According to GGA-PBE, α-quartz germanium dioxide (remark: without LO-TO splitting) has a highest optical phonon frequency at Γ of 882 cm-1. Experiment gives it a highest zone-centre phonon of 960 cm⁻¹ (Raman).